{"formula": "BiI3-type iron(III) chloride", "xc": "rVV10", "remark": "not the ground state", "volume [Å³/atom]": 23.2, "measured": "volume 23.12 Å³/atom (diffraction)"}
{"formula": "SrSc2S3O", "sg": "Cmc2_1, No. 36", "xc": "DD-RSH-CAM", "theoretical minimum vertical band gap [eV]": 2.484}
{"formula": "lead tin mercury telluride (Pb2SnHgTe4)", "sg": "Cmmm, No. 65", "xc": "LAK", "theoretical energy band gap [eV]": 0.00}
{"formula": "Sr2Fe2CP2", "sg": "C2/m, No. 12", "xc": "r²SCAN", "density of states N(E) averaged over approximately E_F ± 0.2 eV [states/eV per atom]": 0.530}
{"formula": "strontium tungsten oxide (Sr2WO4)", "sg": "I4/mmm, No. 139", "xc": "PBEsol", "B_0 [GPa]": 157}
{"formula": "intermetallic URh2Sn2", "sg": "I4/mmm, No. 139", "xc": "PBEsol+SOC", "remark": "not the ground state", "density of states N(E) averaged over approximately E_F ± 0.4 eV [states/eV per atom]": 1.545, "max. atomic spin moment m_s [μB]": 2.042, "maximum on-site orbital magnetic moment (absolute value) [μB]": 3.528}
{"formula": "LaCe2In2", "sg": "Imm2", "case": "+1.6% uniaxial strain along [100]", "xc": "MS-PBEl", "total magnetic moment per atom [μB/atom]": 0.39}
{"formula": "intermetallic WRu2Pt", "sg": "Amm2, No. 38", "case": "-2% biaxial strain in the (001) plane", "xc": "r²SCAN", "maximum distance from W to its first-shell neighbors [Å]": 2.962, "perpendicular strain ε_⊥ along the (001) normal [%]": 2.018}